Computed values

CuAu-I-type PtMn by PBEsol (remark: doubtful: the run may have ended in a false, metastable or unconverged electronic or spin state) => average volume per atom 14.0 Å3/atom; vs expt.: volume = 13.79 Å³/atom (diffraction)
Ca2ZnBi2 in Ibam by PBE+D3(BJ) => average volume per atom 29.5 Å3/atom
cubic SrCl2, ε_biax = -2% in the (001) plane by r²SCAN+D3(BJ)-ATM => average volume per atom 27.3 Å3/atom; vs expt.: unstrained SrCl2 (Fm-3m): volume = 28.23 Å³/atom (diffraction)
In2GaSb3 in #119 by PET-MAD-S 1.6 (machine-learned potential) => elastic constant C44 31.21 GPa, ν (Hill average) 0.271, theoretical Vickers hardness (Hv, empirical model) 3.579 GPa, polycrystalline longitudinal elastic wave velocity vl 3.678 km s⁻¹, transverse acoustic velocity vT in polycrystalline form 2.060 km s⁻¹, ΘD (elastic) 212.9 K
K2NiF4-type Sr2SnO4 in #139 by r²SCAN => lattice parameter a 4.063 Å, c lattice constant 12.66 Å, theoretical density 5.690 g/cm3, mean nearest-neighbour (NN) spacing 2.150 Å, minimum distance from O to its nearest neighbors 2.031 Å, largest O–ligand distance in the first coordination shell 2.066 Å; vs expt.: a = 4.037, c = 12.53 Å (K2MgF4 type)
TiGe2 in #139 by PBEsol => N(E) within ~0.2 eV of EF 0.916 states/eV per atom, average vF 4.248 10⁵ m/s
TaTiSi2 in #11, lattice parameters set to HfTiSi2 values by PBEsol => N(E) within ~0.2 eV of EF 0.576 states/eV per atom
MgInAlO4 in #160 by r²SCAN => elastic constant C13 119.9 GPa, elastic constant C33 280.8 GPa, elastic constant C44 78.39 GPa, ν (Hill average) 0.316, polycrystalline longitudinal elastic wave velocity vl 7.465 km s⁻¹, transverse acoustic velocity vT in polycrystalline form 3.875 km s⁻¹
trigonal Te, uniaxial [1-100] strain of -4.5% by PBE+D3(BJ) => lattice parameter a 4.184 Å, c lattice constant 6.041 Å, theoretical density 6.740 g/cm3, mean nearest-neighbour (NN) spacing 2.918 Å, minimum distance from Te to its nearest neighbors 2.918 Å, largest Te–ligand distance in the first coordination shell 2.929 Å; vs expt.: unstrained Te (hex, P3121): a = 4.45 Å; unstrained Te (metallic, P3121): density = 6.25 g/cm³ (293 K)
Ge5Sn in #119 by PBEsol => N(E) within ~0.2 eV of EF 0.048 states/eV per atom
cubic double perovskite Ba2BiTaO6 by PBEsol (remark: doubtful: it includes the strain energy of another functional's geometry) => energy difference ΔE with respect to the C2/m phase 22.85 meV/atom
WO3 in #221 by LAK => average volume per atom 13.9 Å3/atom; vs expt.: WO3 (P21/c): volume = 13.24 Å³/atom (diffraction)
GaAlN2 in P3m1, -0.5% biaxial strain in the (0001) plane by PET-MAD-S 1.6 (machine-learned potential) => average volume per atom 10.8 Å3/atom
KSrCO3F in #187, uniaxial [0001] strain of +4.5%, laterally clamped by PBE+D3(BJ)-ATM => computed minimum vertical band gap 4.007 eV; vs expt.: unstrained KSrCO3F (P-6m2): optical gap = 6.36 eV (single crystal, UV transmission cut-off wavelength)
Cd5S3Te2 in #160 by PBE => theoretical density 5.077 g/cm3, mean nearest-neighbour (NN) spacing 2.621 Å, lattice parameter a 4.379 Å, c lattice constant 53.96 Å, average nearest-neighbor distance at the 4-coordinate Cd site 2.693 Å
InVCSn in #156 by revPBE => total magnetic moment per atom 0.28 μB/atom
IrPtGe2 in Pmc21, -1.2% biaxial strain in the (010) plane by PBE => lattice parameter a 3.680 Å, b 6.356 Å, c lattice constant 5.538 Å, theoretical density 13.66 g/cm3, mean nearest-neighbour (NN) spacing 2.486 Å, minimum distance from Ge to its nearest neighbors 2.483 Å
Nb2WRuO8 in #35, ε_biax = +1% in the (001) plane by PET-OMat-S (machine-learned potential) => average volume per atom 12.0 Å3/atom
V2SSe2 in #164, at 4 GPa by RPBE => total magnetic moment per atom 0.00 μB/atom
thenardite-type Ag2SO4 by PBEsol (remark: doubtful) => hole effective mass (harmonic mean over directions) 1.171 mₑ
GeSi6C7 in #160, uniaxial [11-20] strain of -0.5% by PET-OMAD-S (machine-learned potential) => ΔE vs. the undeformed cell 0.372 meV/atom, tension-positive uniaxial stress -2.204 GPa
Bi2Se2Te, sheet, +1% equibiaxial in-plane strain by MACE-MPA-0+D3(BJ) (machine-learned potential) => ΔE vs. the undeformed cell 1.396 meV/atom, mean in-plane stress (σxx + σyy)/2 (negative in compression) 0.712 N/m
BaNbMnSb2 in #119 by PBEsol => total magnetic moment per atom 0.43 μB/atom
CaNi4Sb12 in Im-3 by PBE => average volume per atom 23.8 Å3/atom
ZrIn8 in #139 by PET-OMat-S (machine-learned potential) => E_f 0.01 eV/atom
GaN by PBEsol => shear modulus (VRH average) 108.2 GPa, Hill-averaged Young's modulus 272.4 GPa, elastic constant C11 345.9 GPa, elastic constant C12 127.1 GPa, elastic constant C13 91.56 GPa; vs expt.: shear modulus = 118 GPa, Young's modulus = 320 GPa, C11 = 373 GPa (wurtzite, 300 K), C12 = 145 GPa (wurtzite), C13 = 103.7 GPa (wurtzite, 0 K, antenna-transmission acoustic resonance)
ZrMoMn2Ru4 in #166, ε_biax = -1.5% in the (0001) plane by PBEsol => total magnetic moment per atom 0.98 μB/atom
HfPtSi in #62, ε_biax = +2% in the (001) plane by HSEsol => computed electronic band gap 0.00 eV
orthorhombic Ca2Ge by r²SCAN => lattice parameter a 7.658 Å, b 4.840 Å, c lattice constant 9.022 Å, theoretical density 3.035 g/cm3, mean nearest-neighbour (NN) spacing 3.032 Å, minimum distance from Ge to its nearest neighbors 2.995 Å; vs expt.: a = 7.734, b = 4.834, c = 9.069 Å (diffraction, on the paper's own axes)
AuBiP2O7 in #5 by MACE-MPA-0 (machine-learned potential) => shear modulus (VRH average) 20.07 GPa, Hill-averaged Young's modulus 54.19 GPa, ν (Hill average) 0.350, polycrystalline longitudinal elastic wave velocity vl 3.841 km s⁻¹, transverse acoustic velocity vT in polycrystalline form 1.845 km s⁻¹, ΘD (elastic) 251.3 K
MgCdSn2O6 in #146, (0001) biaxial strain, ε∥ = +3%, ε⊥ = 0 by PBE => mean nearest-neighbour (NN) spacing 2.136 Å, minimum distance from O to its nearest neighbors 2.112 Å, largest O–ligand distance in the first coordination shell 2.305 Å
α-Li3N, ε_biax = +0.5% in the (0001) plane by GW (G₀W₀@PBEsol) => computed electronic band gap 1.84 eV; vs expt.: unstrained Li3N (P6/mmm): band gap = 2.2 eV (300 K)